{"compound": "CuNi4Nd", "space_group": "Cmmm", "system": "(001) biaxial strain, ε = +1.5%", "method": "GGA-PBEsol", "volume [Å³/atom]": 13.7}
{"compound": "AlNi3Ge2", "space_group": "P4/mmm", "system": "at a pressure of 2.5 GPa", "method": "PET-OMat-S (machine-learned potential)", "volume [Å³/atom]": 12.4}
{"compound": "Sn4Zn2Ba3", "space_group": "C2/m", "method": "r²SCAN", "volume [Å³/atom]": 32.9}
{"compound": "CaSbO3", "space_group": "R-3", "method": "r²SCAN+D3(BJ)", "volume [Å³/atom]": 13.9}
{"compound": "RuIr3O8", "space_group": "Immm", "system": "uniaxial [100] strain of +3%", "method": "PET-MAD-S 1.6 (machine-learned potential)", "volume [Å³/atom]": 10.7}
{"compound": "Ta4VMn5", "space_group": "P4/mmm", "system": "-1% biaxial strain in the (001) plane", "method": "GGA-PBEsol", "volume [Å³/atom]": 13.2}
{"compound": "NbZr2HfS8", "space_group": "C222", "method": "MS1", "volume [Å³/atom]": 23.2}
{"compound": "Hf4SiC3", "space_group": "P63/mmc", "method": "GGA-PBEsol", "volume [Å³/atom]": 13.8}
{"compound": "PuB12", "space_group": "Fm-3m", "method": "PBEsol+D3(BJ)-ATM", "volume [Å³/atom]": 7.7}
{"compound": "CoFeZr4", "space_group": "I422", "method": "EAM (force field)", "remark": "doubtful: it relaxed to a cell whose proportions differ from the given one's by over 8%", "volume [Å³/atom]": 18.1}
{"compound": "AlCu3", "space_group": "P63/mmc", "system": "(10-10) biaxial strain, ε = -0.75%", "method": "PET-MAD-S 1.6 (machine-learned potential)", "volume [Å³/atom]": 11.9}
{"compound": "SnAlPt2Ca", "space_group": "P4/nmm", "system": "uniaxial [110] strain of -2%", "method": "r²SCAN", "volume [Å³/atom]": 20.3}
{"compound": "InBi2SbTe6", "space_group": "Pm", "method": "LDA", "volume [Å³/atom]": 31.8}
{"compound": "W18O49", "space_group": "P2/m", "system": "(001) biaxial strain, ε = +1.5%", "method": "HSE12", "volume [Å³/atom]": 13.3, "observed": "unstrained W18O49 (P2/m): volume 13.13 Å³/atom (diffraction)"}
{"compound": "CoMgK2H6", "space_group": "P-3m1", "system": "at a pressure of 10 GPa", "method": "r²SCAN", "volume [Å³/atom]": 10.6}
{"compound": "W6Nb7O30", "space_group": "P3", "method": "GGA-PBEsol", "volume [Å³/atom]": 13.2}
{"compound": "ordered Mg0.2Zn0.8S0.2Se0.8", "space_group": "R3m", "method": "GGA-PBEsol", "volume [Å³/atom]": 22.3}
{"compound": "Ni2P", "space_group": "I4/mcm", "method": "SevenNet-0 (machine-learned potential)", "remark": "doubtful", "volume [Å³/atom]": 12.0, "observed": "Ni2P (P-62m): volume 11.17 Å³/atom (diffraction)"}
{"compound": "V5Se2", "space_group": "I4/mmm", "method": "HSE06+D3(BJ)", "volume [Å³/atom]": 14.0}
{"compound": "PbCu3", "space_group": "Pmmn", "method": "PET-OMat-S (machine-learned potential)", "remark": "doubtful: it relaxed to a cell whose proportions differ from the given one's by over 8%", "volume [Å³/atom]": 16.1}
{"compound": "Ca2PbNP", "space_group": "P4/mmm", "method": "SevenNet-l3i5 (machine-learned potential)", "volume [Å³/atom]": 22.0}
{"compound": "Pt3Co2IrMo2", "space_group": "Pmm2", "method": "HSE", "volume [Å³/atom]": 14.3}
{"compound": "BiAgBa", "space_group": "P63/mmc", "system": "(11-20) biaxial strain, ε = -3%", "method": "GGA-PBEsol", "volume [Å³/atom]": 30.6, "observed": "unstrained BiAgBa (P63/mmc): volume 32.39 Å³/atom (diffraction)"}
{"compound": "CrKSe2", "space_group": "R-3m", "method": "WC", "volume [Å³/atom]": 22.7}